Within GFN1-xTB (tight binding), α-titanium (biaxially strained by +1% in the (10-10) plane) is found to have a volume of 18.5 Å³/atom. As measured, unstrained Ti (P63/mmc) has a volume of 17.64 Å³/atom (diffraction).
RbScO2 in P63/mmc, no. 194 (at 4.5 GPa) was studied in HSE06, where its calculated smallest direct gap equals 5.610 eV.
KBrCl2 in R-3m, no. 166 was studied in r²SCAN, where its formation energy equals -1.22 eV/atom.
Within MACE-MPA-0 (machine-learned potential), Co5Ga in Cmmm is found to have a lowest optical phonon at the zone centre (negative if imaginary) of 125.4 cm⁻¹.
TaNi2P2 in P-3m1 was studied in MACE-MPA-0 (machine-learned potential) (remark: without LO-TO splitting), where its highest zone-center phonon equals 348 cm-1.
Within LDA, PCl2Br in P1, no. 1 is found to have an electron effective mass of 0.31 m_e.
NbPtCu4 in F-43m was studied in GGA-PBEsol, where its Poisson's ratio (Hill average) equals 0.305, its longitudinal speed of sound in a polycrystal equals 5.362 km/s, its transverse speed of sound in a polycrystal equals 2.839 km/s and its elastic Debye temperature equals 405.2 K.
Within GGA-PBEsol, chalcopyrite AISe in I-42d, no. 122 is found to have a lowest optical phonon at the zone centre (negative if imaginary) of 26.02 cm⁻¹, a mean lattice thermal conductivity at 300 K of 1.422 W/(m K), a lattice thermal conductivity across the c axis at 300 K of 1.451 W/(m K), a lattice thermal conductivity along the c axis at 300 K of 1.363 W/(m K) and a mean lattice thermal conductivity at 300 K with a single isotope of each element of 1.426 W/(m K). When it is measured, the thermal conductivity is 3 W/(m K) (chalcopyrite, 300 K) and the thermal conductivity is 3 W/(m K) (298 K).
Rb2NbMnF6 in Fm-3m, no. 225 was studied in r²SCAN (remark: doubtful), where its hole mass (harmonic mean over directions) equals 8.568 m_e.
Within r2SCAN+SOC, Cu2Zn3 in R-3m, no. 166 is found to have a density of states within about 0.2 eV of the Fermi level of 0.200 states/eV per atom.
NbVAu2 in P4/mmm, no. 123 (biaxially strained by +1.5% in the (110) plane) was studied in r²SCAN, where its lowest optical phonon at the zone centre (negative if imaginary) equals 71.68 cm⁻¹.
Within r²SCAN, Hf2ZrN4 in C2/m is found to have a calculated band gap of 1.26 eV.